DFT results

Na (Im-3m), at 8 GPa | PET-OMAD-S (machine-learned potential) | bulk modulus: 31 GPa [lab value: Na (bcc, Im-3m) at ambient pressure: bulk modulus 6.3 GPa]
ordered Ga0.5Al0.5As (R-3m) | PBEsol | bulk modulus: 84 GPa
ordered SrTe0.5S0.5 (P4/mmm) | PBEsol | bulk modulus: 42 GPa
B2 MgAg (Pm-3m) | optB88-vdW | bulk modulus: 68 GPa [lab value: bulk modulus 66.2 GPa (single crystal, 250 K, adiabatic)]
Be2C (Fm-3m), -1.6% biaxial strain in the (001) plane | PBEsol | bulk modulus: 231 GPa
half-Heusler TiCoSb (F-43m) | PBEsol | bulk modulus: 157 GPa
ordered Nb0.5Ta0.5C (P4/nmm) | PBEsol | bulk modulus: 333 GPa
diamond-cubic Ge (Fd-3m) | GFN1-xTB (tight binding) | bulk modulus: 69 GPa [lab value: bulk modulus 75 GPa (diamond, single crystal, adiabatic)]
LuRu (Pm-3m) | PBEsol | bulk modulus: 142 GPa
MoSiAs (P4/nmm) | PBE | bulk modulus: 160 GPa
Mg4Ni3AgSb4 (P-43m) | PBEsol | bulk modulus: 85 GPa
Ga2NAs (P-4m2) | PET-OMAD-S (machine-learned potential) | bulk modulus: 104 GPa
MgZnSSe (R3m) | PET-OMAD-S (machine-learned potential) | bulk modulus: 57 GPa
MoSi3C4 (P3m1) | PET-OMAD-S (machine-learned potential) | bulk modulus: 213 GPa
GeSiC2 (P-4m2) | PBEsol | bulk modulus: 204 GPa
chalcopyrite CdSnAs2 | PET-OMAD-S (machine-learned potential) | bulk modulus: 54 GPa